First-principles data

MgCd4O5 (I4/mmm) was studied in r2SCAN shifted to the HSE06 gap, where its static refractive index n(0) equals 2.17, its electronic part of the relative permittivity (ε_el) equals 4.70, its refractive index at 589 nm equals 2.31, its Δn (long-wavelength limit) equals 0.016, its 589 nm birefringence equals 0.037 and its photon energy at which the direct absorption coefficient reaches 1 μm⁻¹ equals 2.30 eV.

Within r2SCAN+U, CoMnCr₂O₆ (R3, no. 146) is found to have an electron eff. mass (ab plane) of 7.5 m₀ and an electron effective mass m_e* along the c direction of 27 m₀.

Within DFT-r2SCAN, HfZr2C3 (P-3m1) is found to have a reflectance at a wavelength of 450 nm of 39 %, a reflectance at a wavelength of 550 nm of 43 %, a reflectance at a wavelength of 633 nm of 46 % and a reflectance at a wavelength of 650 nm of 46 %.

Sc₄Zn₃Ge (R3̄m, no. 166) was studied in DFT-r2SCAN, where its imaginary dielectric function ε_2 (interband only) at 3 eV equals 14 and its imaginary dielectric function ε_2 (interband only) at 5 eV equals 9.5.

NaCuHfTe₂S (Cmcm, no. 63) was studied in DFT-r2SCAN, where its zz component of the Te electric-field-gradient tensor in its principal axis system equals 9.43 ×10²¹ V/m², its EFG asymmetry (Te) equals 0.55, its zz component of the S electric-field-gradient tensor in its principal axis system equals -2.78 ×10²¹ V/m², its EFG asymmetry (S) equals 0.98, its abs(C_Q) for S equals 4.67 MHz and its highest S NQR frequency equals 2.68 MHz.

Cs2Mg2Te2Se (C2/m) was studied in r2SCAN+rVV10, where its zz component of the Cs electric-field-gradient tensor in its principal axis system equals 5.94 ×10²¹ V/m², its EFG asymmetry (Cs) equals 0.67, its abs(C_Q) for Cs equals 0.492 MHz, its highest Cs NQR frequency equals 0.101 MHz, its zz component of the Mg electric-field-gradient tensor in its principal axis system equals -0.89 ×10²¹ V/m² and its EFG asymmetry (Mg) equals 0.40.

TaMoSb (P4/nmm, no. 129) was studied in r2SCAN+rVV10, where its reflectance at a wavelength of 450 nm equals 47 %, its reflectance at a wavelength of 550 nm equals 57 %, its reflectance at a wavelength of 633 nm equals 57 % and its reflectance at a wavelength of 650 nm equals 56 %.

C8H28Cu2N12O6S6 (P-1) was studied in r2SCAN+rVV10 shifted to the HSE06 gap, where its photon energy at which the direct absorption coefficient reaches 1 μm⁻¹ equals 3.61 eV, its calculated E_onset − E_g equals 0.32 eV, its photon energy at which the direct absorption coefficient reaches 10 μm⁻¹ equals 4.24 eV, its direct absorption coefficient at 589 nm equals 0.00 per μm and its ideal solar cell efficiency for a 0.5 μm thick absorber with direct absorption only equals 0.6 %.

NiCuAu2 (Cmmm) was studied in DFT-r2SCAN, where its nickel 3d density of states at the Fermi energy per eV per nickel atom equals 0.67, its copper 3d density of states at the Fermi energy per eV per copper atom equals 0.049 and its gold 5d density of states at the Fermi energy per eV per gold atom equals 0.076.

Rh₃Cu₄ (I4/mmm, no. 139) was studied in DFT-r2SCAN, where its shortest Cu–Cu distance equals 2.49 Å, its Rh–Cu nearest-neighbor distance equals 2.60 Å and its shortest Rh–Rh distance equals 2.63 Å.

Within DFT-r2SCAN, LaNi4B4 (P42/n) is found to have a bulk elastic modulus of 192 GPa.

Within r2SCAN+rVV10, In₈SnBi₆ (R3̄, no. 148) is found to have an average atomic basin volume of indium from Bader analysis of 28.5 Å³, an average atomic basin volume of tin from Bader analysis of 29.3 Å³ and an average atomic basin volume of bismuth from Bader analysis of 35.3 Å³.

Within r2SCAN+rVV10, Y₅Sn₂Bi₂ (Cmce, no. 64) is found to have a heat of formation of -1.00 eV per atom.

Within r2SCAN+rVV10, CuZn₂F₈ (P1̄, no. 2) is found to have a zz component of the Cu electric-field-gradient tensor in its principal axis system of -7.59 ×10²¹ V/m², an EFG asymmetry (Cu) of 0.89, an abs(C_Q) for Cu of 40.4 MHz, a highest Cu NQR frequency of 22.7 MHz, a zz component of the Zn electric-field-gradient tensor in its principal axis system of -3.74 ×10²¹ V/m² and an EFG asymmetry (Zn) of 0.69.

PuO2 (Fm-3m) was studied in DFT-r2SCAN, where its magnitude of m_s(Pu) with SOC equals 3.43 Bohr magnetons.

Within DFT-r2SCAN, ScVO₄ (P2₁/c, no. 14) is found to have an atomic volume of 10.8 Å3/atom. As measured, ScVO4 (I41/amd) has a volume of 11.72 Å³/atom (diffraction).